Simulation summary

Task: estimate the HSEsol result for rubidium carbonate (Rb₂CO₃) in #14.
Answer: average volume per atom 17.8 Å^3/atom
Experiment gives it a volume of 17.98 Å³/atom (diffraction).

Q: What does vdW-DF3-opt2 give for C15 ZrZn₂ in #227?
A: The average volume per atom is 16.4 Å^3/atom.
Experiment gives ZrZn2 (Fd-3m) a volume of 16.86 Å³/atom (diffraction).

Task: estimate the optB86b-vdW result for α-MnMoO4 in C2/m.
Answer: average volume per atom 14.0 Å^3/atom
Experimentally, it has a volume of 14.23 Å³/atom (diffraction).

Task: estimate the B3LYP result for lithium metaborate (LiBO₂) in #14.
Answer: average volume per atom 9.7 Å^3/atom
When it is measured, the volume is 9.26 Å³/atom (diffraction).

Q: What does r²SCAN+rVV10, at 300 K with vibrations give for rock-salt ytterbium monoselenide in #225?
A: The average volume per atom is 24.5 Å^3/atom.
As measured, it has a volume of 26.09 Å³/atom (diffraction).

Task: estimate the MACE-MPA-0 (a learned potential that was trained on PBE), at its own relaxed structure and not DFT's result for disodium octaborate (Na₂B₈O₁₃) in #14.
Answer: average volume per atom 11.5 Å^3/atom
Experiment gives it a volume of 10.60 Å³/atom (diffraction).

Task: estimate the B3LYP result for praseodymium dihydride (PrH₂) in #225.
Answer: average volume per atom 14.7 Å^3/atom
In experiments on it, the volume is 13.99 Å³/atom (diffraction).

Q: What does DFT (r2SCAN) give for perovskite lanthanum rhodate?
A: The average volume per atom is 12.6 Å^3/atom.
Experimentally, it has a volume of 12.43 Å³/atom (294 K, diffraction).

Q: What does PBE+D3 give for LuCoC2 in Amm2?
A: The average volume per atom is 11.2 Å^3/atom.

Q: What does HSE06+D3 give for LiMgVO4 in Cmcm?
A: The average volume per atom is 10.3 Å^3/atom.
When it is measured, the volume is 10.80 Å³/atom (293 K, diffraction).

Q: What does BEEF-vdW give for AuCu3-type YPt₃?
A: The average volume per atom is 17.9 Å^3/atom.
Experiment gives it a volume of 16.84 Å³/atom (diffraction).

Task: estimate the PBE+D3 result for blue gold (AuIn₂).
Answer: average volume per atom 23.8 Å^3/atom
When AuIn2 (Fm-3m) is measured, the volume is 22.91 Å³/atom (diffraction).

Q: What does DFT (PBEsol) give for vulcanite CuTe in Pmmn?
A: The average volume per atom is 22.0 Å^3/atom.
In experiments on CuTe (Pmmn), the volume is 22.45 Å³/atom (diffraction).

Task: estimate the revPBE+D3 result for SrCu₂O₂ (strontium copper oxide) in #141.
Answer: average volume per atom 14.4 Å^3/atom

Q: What does DFT (r2SCAN) give for rutile germania?
A: The average volume per atom is 9.3 Å^3/atom.
Measurements on it find a volume of 9.23 Å³/atom (diffraction).

Q: What does HSEsol give for Sr₂(VO)₃(SeO₃)₅ in #62?
A: The average volume per atom is 14.1 Å^3/atom.
Experimentally, it has a volume of 14.57 Å³/atom (293 K, diffraction).

Q: What does DFT (r2SCAN) give for Pb₄Ga₄GeS₁₂ in #114?
A: The average volume per atom is 24.1 Å^3/atom.
Measurements on Pb4Ga4GeS12 (P-421c) find a volume of 23.43 Å³/atom (293 K, diffraction).

Q: What does r²SCAN0 give for antifluorite lithium selenide?
A: The average volume per atom is 17.7 Å^3/atom.
Experiment gives Li2Se (Fm-3m) a volume of 18.05 Å³/atom (diffraction).

Task: estimate the PET-OMat (a learned potential that was trained on PBE), at its own relaxed structure and not DFT's result for orthorhombic germanium disulfide.
Answer: average volume per atom 29.5 Å^3/atom
Experimentally, it has a volume of 24.82 Å³/atom (diffraction).

Task: estimate the HSEsol result for rock-salt europium(II) sulfide.
Answer: average volume per atom 25.6 Å^3/atom
Experimentally, it has a volume of 26.58 Å³/atom (diffraction).

Q: What does rVV10 give for CsCl-type TmCd in #221?
A: The average volume per atom is 25.5 Å^3/atom.
Measurements on it find a volume of 24.21 Å³/atom (diffraction).

Task: estimate the DFT (PBEsol) result for europium(III) fluoride (EuF₃) in #62.
Answer: average volume per atom 12.6 Å^3/atom
Experiment gives it a volume of 12.74 Å³/atom (diffraction).

Task: estimate the HSE06+D3 result for gallium tribromide (GaBr₃) in #14.
Answer: average volume per atom 31.4 Å^3/atom
When it is measured, the volume is 32.76 Å³/atom (diffraction).

Q: What does DFT (r2SCAN) give for celestine (strontium sulfate) in #62?
A: The average volume per atom is 12.8 Å^3/atom.
Measurements on it find a volume of 12.78 Å³/atom (diffraction).

Q: What does vdW-DF3-opt2 give for potassium hexaboride (KB₆) in #221?
A: The average volume per atom is 10.6 Å^3/atom.

Task: estimate the DFT (PBE) result for apatite calcium fluoride phosphate.
Answer: average volume per atom 12.9 Å^3/atom
Measurements on it find a volume of 12.50 Å³/atom (diffraction).

Task: estimate the revPBE+D3 result for Ag2MoO4 in Fd-3m (remark: D3 may have made this false).
Answer: average volume per atom 14.5 Å^3/atom
Measurements on it find a volume of 14.45 Å³/atom (298 K, diffraction).

Task: estimate the r²SCAN0 result for D022 vanadium trialuminide.
Answer: average volume per atom 14.2 Å^3/atom

Q: What does r²SCANh give for Fe2(SeO3)3 in P63/m?
A: The average volume per atom is 14.2 Å^3/atom.
Measurements on Fe2(SeO3)3 (P63/m) find a volume of 14.04 Å³/atom (293 K, diffraction).

Task: estimate the RPBE result for SbSBr in Pnma (remark: it relaxed far from the starting structure).
Answer: average volume per atom 41.6 Å^3/atom
When it is measured, the volume is 26.18 Å³/atom (diffraction).

Q: What does revPBE+D3 give for D022 VPt3 in I4/mmm?
A: The average volume per atom is 14.2 Å^3/atom.
In experiments on it, the volume is 14.58 Å³/atom (diffraction).

Task: estimate the SCAN result for chalcopyrite copper aluminum ditelluride.
Answer: average volume per atom 27.1 Å^3/atom